Benchmark for double perovskite Sr2CoTeO6

Néel temperature: calculated: r2SCAN+U 16 K | experiment: 15 K (on a powder)
Highest zone-center phonon (calculated without LO-TO splitting): calculated: r2SCAN+U 724 cm⁻¹ | experiment: 753 cm⁻¹ (powder, 295 K, unpolarised Raman scattering)